Calculated properties

| formula | symmetry | case | theory | remark | result | measured |
|---|---|---|---|---|---|---|
| Rb2Sb2STe2Se | #1 | - | DFT (PBEsol) | - | volume per atom 37.2 Å³ per atom | - |
| CaIrGe2 | #166 | - | DFT (PBEsol) | - | E_form -0.55 eV/atom | - |
| CsRbOsO2F4 | Cm | +3% biaxial strain in the (001) plane, other dimensions held | DFT (r2SCAN) | - | ⟨dNN⟩ 2.153 Å; longest Cs bond length in the first coordination shell 3.423 Å | - |
| Sr4BaS5 | I4/mmm | - | DFT (r2SCAN) | - | conduction-band effective mass 0.45 mₑ | - |
| YAu5 | #189 | - | HISS | - | volume per atom 19.1 Å³ per atom | - |
| Co2HfGa | #123 | -1.5% biaxial strain in the (001) plane | r²SCAN-L | - | volume per atom 13.3 Å³ per atom | - |
| PbSnSSe | #160 | - | DFT (r2SCAN) | - | lowest optical phonon frequency at Γ (imaginary shown as negative) 35.26 cm-1 | - |
| FeNiP | P4/nmm | - | r²SCAN+SOC | - | net magnetization 0.39 Bohr magnetons per atom | - |
| ScTi3Sb2P2 | P3m1 | - | DFT (LDA) | doubtful: it includes the strain energy of another functional's geometry | E_form -1.06 eV/atom | - |
| LaRh2Pd4 | #139 | - | hybrid DFT (HSE06) | - | E_form -0.48 eV/atom | - |
| Nb2MoZn | P4/mmm | - | hybrid DFT (HSE06) | - | density of states N(E) averaged over approximately EF ± 0.2 eV 0.321 states/eV per atom | - |
| niobium metal | - | -1% biaxial strain in the (001) plane | SG4 | - | density of states N(E) averaged over approximately EF ± 0.2 eV 1.483 states/eV per atom; average Fermi velocity 5.725 10⁵ m/s; direction-averaged ωp 9.464 eV; basal-plane Drude plasma energy ħω_p 9.516 eV; c-axis unscreened plasma energy 9.358 eV; ⟨ρλ⟩ (orientational average) 3.815 10⁻¹⁶ Ω m² | unstrained Nb (Im-3m): plasma energy = 7.91 eV (from infrared Drude fit, optical), product of resistivity and mean free path = 3.7 10⁻¹⁶ Ω m² (the empirical constant of Goodman and Kuhn) |